{"formula": "Mg2Cd3S5", "sg": "C2/m, no. 12", "xc": "r²SCAN+rVV10", "average volume per atom [Å³ per atom]": 19.1}
{"formula": "La2ScSi", "sg": "I4/mmm", "xc": "DFT-r2SCAN", "average volume per atom [Å³ per atom]": 29.7}
{"formula": "low-temperature Co3Sn2", "xc": "DFT-r2SCAN", "average volume per atom [Å³ per atom]": 15.3}
{"formula": "Si2Bi2Se", "sg": "P2_1/m, no. 11", "xc": "r²SCAN+rVV10", "average volume per atom [Å³ per atom]": 27.9}
{"formula": "Sc2CS", "sg": "R-3m, no. 166", "xc": "r²SCAN+rVV10", "average volume per atom [Å³ per atom]": 15.1}
{"formula": "BaGeO2", "sg": "P-1, no. 2", "xc": "DFT-r2SCAN", "average volume per atom [Å³ per atom]": 18.5}
{"formula": "Sr2Y2Se5", "sg": "Pnma, no. 62", "xc": "DFT-r2SCAN", "average volume per atom [Å³ per atom]": 28.8}
{"formula": "A-type Y2O3", "sg": "P-3m1", "experiment": "Y2O3 (Ia-3): volume = 14.90 Å³/atom (295 K, diffraction)", "xc": "r²SCANh", "average volume per atom [Å³ per atom]": 13.5}
{"formula": "Zr3B2P8O24F10", "sg": "P-1", "xc": "r²SCAN+rVV10", "average volume per atom [Å³ per atom]": 12.6}
{"formula": "Cr3Mn3In2", "sg": "P4mm", "xc": "DFT-r2SCAN", "average volume per atom [Å³ per atom]": 16.6}
{"formula": "V2NiH6", "sg": "I4/mmm, no. 139", "xc": "DFT-PBEsol", "average volume per atom [Å³ per atom]": 5.9}
{"formula": "CuSiO", "sg": "C2, no. 5", "case": "without spin polarization", "xc": "DFT-r2SCAN", "average volume per atom [Å³ per atom]": 13.8}
{"formula": "tetragonal tungstia", "sg": "P4/ncc, no. 130", "experiment": "volume = 13.74 Å³/atom (diffraction)", "xc": "r²SCAN+rVV10", "average volume per atom [Å³ per atom]": 13.3}
{"formula": "TiGeO4", "sg": "P2/c, no. 13", "xc": "DFT-r2SCAN", "average volume per atom [Å³ per atom]": 10.1}
{"formula": "ZnSc2CrO6", "sg": "P1, no. 1", "xc": "r²SCAN+U", "average volume per atom [Å³ per atom]": 11.0}
{"formula": "CoPd2H2", "sg": "R-3m", "xc": "DFT-r2SCAN", "average volume per atom [Å³ per atom]": 9.2}
{"formula": "MnGaSi", "sg": "I4mm, no. 107", "xc": "DFT-r2SCAN", "average volume per atom [Å³ per atom]": 12.1}
{"formula": "Co5SiP2", "sg": "P3, no. 143", "xc": "r²SCAN+rVV10", "average volume per atom [Å³ per atom]": 10.9}
{"formula": "Pd7In5", "sg": "C2/m, no. 12", "xc": "DFT-r2SCAN", "average volume per atom [Å³ per atom]": 17.0}
{"formula": "La2GeTe4", "sg": "Cc, no. 9", "xc": "r²SCAN+rVV10", "average volume per atom [Å³ per atom]": 32.1}
{"formula": "SbI2Cl", "sg": "P1, no. 1", "xc": "r²SCAN+rVV10", "average volume per atom [Å³ per atom]": 38.9}
{"formula": "Ca15B8", "sg": "P-62m, no. 189", "case": "without spin polarization", "xc": "DFT-r2SCAN", "average volume per atom [Å³ per atom]": 32.8}
{"formula": "Ca2La4Ni3N6", "sg": "Immm", "xc": "DFT-r2SCAN", "average volume per atom [Å³ per atom]": 16.6}
{"formula": "KFeO2", "sg": "Pna21", "experiment": "KFeO2 (Pbca): volume = 15.55 Å³/atom (diffraction)", "xc": "r²SCAN+U", "average volume per atom [Å³ per atom]": 16.1}